Calculated properties

| Crystal | Symmetry | Case | Theory | Result | expt. |
|---|---|---|---|---|---|
| Si4Ge3Sn | P3m1, No. 156 | P on the Sn site, on 1 of 4 sublattice sites | GGA-PBEsol | unit-cell edge length a 3.957 Å; unit-cell parameter c 13.10 Å; average distance from the dopant site to its 4 nearest neighbors 2.415 Å; relative change in volume per atom -1.805 % | - |
| Y2PdNiBi2 | R3m, No. 160 | Cu on the Ni site, on 1 of 4 sublattice sites | r2SCAN meta-GGA | unit-cell edge length a 4.666 Å; unit-cell parameter c 22.82 Å; average distance from the dopant site to its 8 nearest neighbors 2.871 Å; relative change in volume per atom 0.913 % | - |
| Fe2AlO4 spinel | - | - | GGA-PBEsol | unit-cell edge length a 8.259 Å; crystallographic density Dx 4.780 g/cm^3; ⟨dNN⟩ 1.868 Å; mean separation ⟨d⟩ between aluminum and its 4 closest neighbors 1.790 Å | a = 8.31 Å (powder XRD) |
| Zr3NbN4 | Cmmm, No. 65 | C on the N site (next to 1 Nb and 5 Zr), on 1 of 16 sublattice sites | GGA-PBEsol | unit-cell edge length a 6.380 Å; b 9.021 Å; unit-cell parameter c 3.198 Å; average distance from the dopant site to its 6 nearest neighbors 2.245 Å; relative change in volume per atom 0.496 % | - |
| LaNi2As2 | Cmme, No. 67 | Co on the Ni site (4-fold site), on 1 of 12 sublattice sites | GGA-PBEsol | unit-cell edge length a 5.929 Å; b 5.954 Å; unit-cell parameter c 9.386 Å; average distance from the dopant site to its 4 nearest neighbors 2.405 Å; relative change in volume per atom -0.134 % | - |
| HfZrN2 | P4/mmm | under -0.8% of biaxial strain in the (001) plane | GGA-PBEsol | unit-cell edge length a 3.173 Å; unit-cell parameter c 4.540 Å | - |
| chalcopyrite AgInS2 | I-42d | - | GGA-PBE | unit-cell edge length a 5.926 Å; unit-cell parameter c 11.50 Å; crystallographic density Dx 4.720 g/cm^3; ⟨dNN⟩ 2.525 Å; minimum nearest-neighbour distance 2.509 Å | a = 5.828, c = 11.19 Å (chalcopyrite, L.T., 298 K), density = 5 g/cm³ (chalcopyrite, low-temperature form) |
| Ga3AlO6 | R3, No. 146 | Ge on the Ga site (site 2 of 3), doped with 4.76% germanium | r2SCAN meta-GGA | unit-cell edge length a 4.943 Å; unit-cell parameter c 13.35 Å; average distance from the dopant site to its 6 nearest neighbors 1.952 Å; relative change in volume per atom 0.783 % | - |
| Be2CdZnTe3Se | Cm, No. 8 | - | GGA-PBEsol | unit-cell edge length a 13.51 Å; b 4.109 Å; unit-cell parameter c 7.200 Å; crystallographic density Dx 5.532 g/cm^3; ⟨dNN⟩ 2.407 Å; conventional-cell β 99.00 ° | - |
| Ruddlesden–Popper Cs2CdCl4 | I4/mmm, No. 139 | - | GGA-PBE | unit-cell edge length a 5.368 Å; unit-cell parameter c 17.08 Å; crystallographic density Dx 3.509 g/cm^3; ⟨dNN⟩ 2.891 Å; minimum nearest-neighbour distance 2.611 Å | a = 5.26, c = 16.88 Å (diffraction) |
| LuTaO4 | Cmmm, No. 65 | - | GGA-PBEsol | unit-cell edge length a 6.846 Å; b 7.021 Å; unit-cell parameter c 3.184 Å; crystallographic density Dx 9.112 g/cm^3; ⟨dNN⟩ 2.015 Å; mean separation ⟨d⟩ between lutetium and its 6 closest neighbors 2.193 Å | LuTaO4 (phase not stated): density = 9.75 g/cm³ |
| TlBPAs | R3m | - | GGA-PBEsol | unit-cell edge length a 3.746 Å; unit-cell parameter c 19.47 Å | - |
| GaAl3Sb4 | R3m, No. 160 | Hg on the Ga site, on 1 of 4 sublattice sites | GGA-PBE | unit-cell edge length a 4.411 Å; unit-cell parameter c 43.43 Å; average distance from the dopant site to its 4 nearest neighbors 2.796 Å; relative change in volume per atom 0.945 % | - |
| Ca2AsH | P4/mmm, No. 123 | - | GGA-PBEsol | unit-cell edge length a 4.708 Å; unit-cell parameter c 3.843 Å; crystallographic density Dx 3.042 g/cm^3; ⟨dNN⟩ 2.525 Å; mean separation ⟨d⟩ between calcium and its 2 closest neighbors 2.354 Å | - |
| GeSb2Se2Te2 | R-3m, No. 166 | P on the Se site, on 1 of 8 sublattice sites | GGA-PBEsol | unit-cell edge length a 4.102 Å; unit-cell parameter c 37.56 Å; average distance from the dopant site to its 6 nearest neighbors 2.823 Å; relative change in volume per atom -0.688 % | - |
| Pb2HfTiO6 | I4mm, No. 107 | In on the Pb site, on 1 of 8 sublattice sites | r2SCAN meta-GGA | unit-cell edge length a 5.662 Å; unit-cell parameter c 8.345 Å; average distance from the dopant site to its 8 nearest neighbors 2.651 Å; relative change in volume per atom 0.004 % | - |
| RuNi3N | C2/m | - | GGA-PBE | unit-cell edge length a 8.548 Å; b 5.928 Å; unit-cell parameter c 4.281 Å; crystallographic density Dx 8.937 g/cm^3; ⟨dNN⟩ 1.907 Å; conventional-cell β 94.07 ° | - |
| W3Ge2Si4 | C2/m, No. 12 | - | DFT-LDA | unit-cell edge length a 7.903 Å; b 4.563 Å; unit-cell parameter c 7.905 Å; crystallographic density Dx 10.88 g/cm^3; ⟨dNN⟩ 2.594 Å; conventional-cell β 120.0 ° | - |
| WNbSi4 | C2/m, No. 12 | Ta on the Nb site, on 1 of 6 sublattice sites | GGA-PBE | unit-cell edge length a 8.665 Å; b 3.258 Å; unit-cell parameter c 6.513 Å; average distance from the dopant site to its 10 nearest neighbors 2.681 Å; relative change in volume per atom -0.013 % | - |
| TaW | Cmmm, No. 65 | - | GGA-PBEsol | unit-cell edge length a 3.206 Å; b 4.565 Å; unit-cell parameter c 4.516 Å | - |
| InAlO2 | P6_3/mmc, No. 194 | - | GGA-PBEsol | unit-cell edge length a 2.905 Å; unit-cell parameter c 12.88 Å | - |
| Ba2TiNbO6 | P4/mmm, No. 123 | - | GGA-PBE | unit-cell edge length a 4.085 Å; unit-cell parameter c 8.166 Å; crystallographic density Dx 6.231 g/cm^3; ⟨dNN⟩ 2.198 Å; mean separation ⟨d⟩ between barium and its 12 closest neighbors 2.889 Å | - |
| SnGeTe4 | - | freestanding sheet | r2SCAN meta-GGA | unit-cell edge length a 3.961 Å; b 6.954 Å; ⟨dNN⟩ 2.855 Å; geometric thickness (center to center of the outermost atoms) 3.521 Å; mean separation ⟨d⟩ between tellurium and its 3 closest neighbors 2.882 Å | - |
| Al5P4As | R3m, No. 160 | Ge on the Al site (site 2 of 5), doped with 20% germanium | GGA-PBE | unit-cell edge length a 3.969 Å; unit-cell parameter c 47.38 Å; average distance from the dopant site to its 4 nearest neighbors 2.392 Å; relative change in volume per atom 0.815 % | - |